Computed values

| formula | space group | experiment | theory | result |
|---|---|---|---|---|
| BiMn2O5 | Pbam | - | vdW-DF2 | spin moment of Mn 3.04 μB |
| MnGeP2 | I-42d | - | LDA | spin moment of Mn 0.00 μB |
| full-Heusler Cu$_{2}$MnIn | - | - | PBEsol | spin moment of Mn 3.51 μB |
| MnSO4 | Cmcm | ordered moment 4.8 μB (for Mn, at 4.2 K, by neutron diffraction, on a polycrystal) | BEEF-vdW | spin moment of Mn 4.20 μB |
| L21 Mn$_{2}$VGa | - | ordered moment 1.28 μB (for Mn, with roughly 8% anti-site disorder, at 6 K, by neutron diffraction), ordered moment 0.7 μB (for V, with roughly 8% anti-site disorder, at 6 K, by neutron diffraction) | revPBE+D3 | spin moment of Mn 1.34 μB; spin moment of V 0.70 μB |
| CuAl2-type Mn$_{2}$B | - | - | rVV10 | spin moment of Mn 1.03 μB; spin moment of B 0.00 μB |
| Mn$_{3}$Al$_{2}$Si$_{3}$O$_{12}$ | #230 | - | BEEF-vdW | spin moment of Mn 4.30 μB |
| SrMn$_{2}$As$_{2}$ | #164 | ordered moment 3.6 μB (trigonal CaAl2Si2-type, for Mn, neutron diffraction) | RPBE | spin moment of Mn 3.76 μB |
| sursassite (Mn$_{2}$Al$_{3}$Si$_{3}$O$_{11}$(OH)$_{3}$) | - | - | r²SCAN+U | spin moment of Mn 4.28 μB |
| L21 Pd$_{2}$MnSn | - | ordered moment 4.2 μB (for Mn) | revPBE | spin moment of Mn 4.03 μB |
| perovskite NaMnF$_{3}$ | - | - | SCAN | spin moment of Mn 4.21 μB |
| Mn$_{2}$SiO$_{4}$ olivine | - | ordered moment 5 μB (orthorhombic, for Mn, 4.2 K) | RPBE | spin moment of Mn 4.04 μB |
| Heusler Ru$_{2}$MnSi | - | - | revPBE+D3 | spin moment of Mn 2.88 μB |
| FeB-type MnB | Pnma | - | r²SCAN+D3 | spin moment of Mn 2.13 μB |
| MnPSe$_{3}$ | #148 | ordered moment 4.67 μB (for Mn, give or take 0.15, at 15 K, by neutron total scattering, on a powder) | HSE06 | spin moment of Mn 4.51 μB |
| BaMnO$_{3}$ | #186 | BaMnO3 (P63/mmc): ordered moment 1.31 μB (for Mn, 1.7 K, neutron powder diffraction) | PBE0 | spin moment of Mn 2.54 μB |